Task: estimate the DFT (LDA) result for NiAs-type AlAs (P63/mmc) (remark: without LO-TO splitting).
Answer: highest zone-center phonon frequency 395 cm-1
When AlAs (zinc blende, F-43m) is measured, the highest zone-centre phonon is 363 cm⁻¹ (Raman).